Simulation summary

compound & symmetry & case & method & remark & result & observed \\
\hline
As$_8$CuPt$_3$ & R-3, No. 148 & - & r²SCAN+rVV10 & - & magnetization M 0.00 μB/atom & - \\
BaLaO & P4/nmm, No. 129 & (203) facet & DFT-r2SCAN & - & workfunction 2.31 eV & - \\
LuThRh8B8 & P-4m2 & - & DFT-r2SCAN & - & E$_f$ -0.62 eV/atom & - \\
Er$_2$FeOs$_3$ & P6$_3$/mmc, No. 194 & - & DFT-r2SCAN & - & B$_0$ 191 GPa & - \\
Ag$_8$Sr$_3$ & Immm, No. 71 & - & DFT-r2SCAN & - & magnetization M 0.00 μB/atom & - \\
MgNbPt2 & I4/mmm & - & DFT-r2SCAN & - & ρ 13.05 g/cm3; E$_{hull}$ (compound itself excluded from the hull) 178 meV atom⁻¹; cohesive energy 5.51 eV/atom; N(E$_F$) 0.43 per eV per atom & - \\
CuHfRbTe$_3$ & Cmcm, No. 63 & - & r²SCAN+rVV10 & - & ρ 6.53 g/cm3; E$_{hull}$ (compound itself excluded from the hull) -13 meV atom⁻¹; cohesive energy 4.09 eV/atom & - \\
AgFe$_{64}$Si$_{63}$ & Pm-3m, No. 221 & - & DFT-PBEsol & - & E$_f$ -0.60 eV/atom & - \\
Mg2Rh5SiB2 & P4/mbm & - & DFT-r2SCAN & - & magnetization M 0.00 μB/atom & - \\
La5Pb3 & P63/mcm & - & r²SCAN+rVV10 & - & maximum magnetic moment on an individual atom 0.35 Bohr magnetons; μ$_{0M}$ 0.12 T; absolute DOS spin polarization at E$_F$ 65 %; min(E$_{non}$-FM) − E$_{FM}$ 17 meV per magnetic atom & - \\
Zr3SiO8 & I-42m & interstitial Ne & DFT-r2SCAN & - & binding energy for single-Ne insertion -2.97 eV; ΔV on adding one Ne atom 8.3 Å3; net spin moment change of the simulation cell after inserting one neon atom 0.00 Bohr magnetons & - \\
BiLa$_3$O$_6$ & Cmcm, No. 63 & - & G0W0 with spin-orbit coupling & - & calculated E$_g$ 4.69 eV & - \\
CdGa$_2$O$_4$ spinel & - & - & G0W0@r²SCAN & - & calculated G₀W₀ quasiparticle band gap 3.81 eV & band gap 3.5 eV (powder, diffuse reflectance) \\
InTh$_2$ & I4/mcm, No. 140 & (112) facet & r²SCAN+rVV10 & - & surface formation energy 1.34 J/m^2 & - \\
HfZr2Ge2 & P4/mbm & - & DFT-r2SCAN & - & average volume per atom 19.3 Å3/atom & - \\
AgIn2AsTe2 & I-4m2 & - & the study of doping limits (r²SCAN+rVV10, against HSE06's band edges) & - & n-type doping limit (E$_{CBM}$ − E$_F$) -0.112 eV; p-type doping limit above the VBM 0.03 eV & - \\
NiPrSb & P6$_3$/mmc, No. 194 & (11-24) facet, non-spin-polarized & DFT-r2SCAN & - & workfunction 3.36 eV & - \\
Ca2HfO4 & Pbam & - & DFT-HSE06 & - & calculated minimum vertical gap between the valence and conduction bands 5.49 eV; bandgap calculated with spin–orbit coupling (SOC) 5.48 eV & - \\
GeSSc$_2$ & R-3m, No. 166 & (10-14) facet & DFT-r2SCAN & - & surface formation energy 0.76 J/m^2 & - \\
HfN$_{48}$Sc$_{15}$W$_{16}$ & P1, No. 1 & - & DFT-r2SCAN & - & B$_0$ 195 GPa & - \\
BiS$_6$Sb$_3$ & Pmc2$_1$, No. 26 & - & r²SCAN+rVV10 & - & E$_f$ -0.35 eV/atom & - \\
Hf$_5$MgN$_6$ & C2/m, No. 12 & (131) facet & DFT-r2SCAN & on (131), next to Hf & dissociation barrier of adsorbed H$_2$ (r2SCAN) 0.47 eV; r²SCAN barrier height E$_b$ for dissociative chemisorption of gaseous H$_2$ 0.344 eV; r2SCAN dissociative adsorption energy of H$_2$ (adjacent fragments) -0.94 eV; r2SCAN transition-state energy for H$_2$ dissociation 0.34 eV & - \\
K$_3$Sb$_2$Sc & Ibam, No. 72 & - & r²SCAN+rVV10 & - & shear modulus μ 8 GPa; E 21 GPa & - \\
C$_2$SiV$_5$ & Cmcm, No. 63 & - & DFT-r2SCAN & - & B$_0$ 231 GPa & - \\